At the DFT-LDA level, a Li substitutional on Ag (Li_Ag) in AgAl₄Ni₂Ru in P4/mmm (site fraction 1/4) shows a substitution energy of -0.45 eV.
At the DFT (PBEsol) level, CeCo₂Si₂(100) in I4/mmm (film thickness 7.8 Å) shows a work function of 4.19 eV.
At the DFT (PBE) level, the (11-20) surface of Ga4AlSb5 in R3m (4.4 Å film) shows an ionization potential of 4.88 eV.
At the HSE06 hybrid DFT level, GeN₂OSi(001) in P2₁ (film thickness 14.4 Å) shows an ionization potential of 7.42 eV.
At the DFT (PBE) level, AsGa₂N in P3m1 shows an energy of formation of -0.05 eV per atom.
According to MACE-MPA-0 (machine-learned potential), a neutral vacancy on the Cu sublattice (V_Cu) (next to 1 Br, 3 Cl and 1 Cu) in ordered CuCl₀.₅Br₀.₅ in P2₁3 (32-atom cell, chemical potentials of the pure elements) has a defect formation energy of -0.91 eV.
At the r2SCAN meta-GGA level, a free-standing 2D crystal of NbTe₄W in Cm (2L) shows a density of states within about 0.2 eV of the Fermi level of 0.487 states/eV per atom.
According to DFT-LDA, a (101̄0)-oriented film of zirconium nitride (ZrN) (thickness ≈ 8 Å) has a work function of 3.61 eV.
At the rev-vdW-DF2 level, CSi5 in P3m1 shows a density of states within about 0.4 eV of the Fermi level of 0.076 states/eV per atom.
According to r2SCAN meta-GGA, a Zn substitutional on Al (Zn_Al) (12-fold site) in Al₁₁La₃ in C2/m (site fraction 1/22) has a substitution energy of 0.10 eV.
At the DFT (PBE) level, rhodium (Rh) in Fm3̄m shows a volume of 14.2 Å³ per atom. In the lab, it shows a volume of 13.75 Å³/atom (diffraction).
At the DFT-LDA level, Ca₂HfO₆Sn in P2₁/c (remark: doubtful) shows a hole mass (harmonic mean over directions) of 1.753 m_e.
At the SevenNet-l3i5 (machine-learned potential) level, Br₂Cs₂I₄PbSn in Pmmm shows a volume of 48.0 Å³ per atom.
According to SCAN, Ag in Fm-3m (remark: doubtful) has a density of states within about 0.4 eV of the Fermi level of 0.273 states/eV per atom.
According to DFT (PBEsol), a Bi substitutional on Si (Bi_Si) in ordered Ge₀.₈Si₀.₂ in I4̄m2 (site fraction 1/6) has a computed gap between filled and empty levels of 0.000 eV.
According to MACE-MPA-0 (machine-learned potential), a neutral Ni-on-Fe antisite defect (Ni_Fe) in BFeNi in Ima2 (24-atom cell, chemical potentials of the pure elements) has a defect formation energy of -0.02 eV.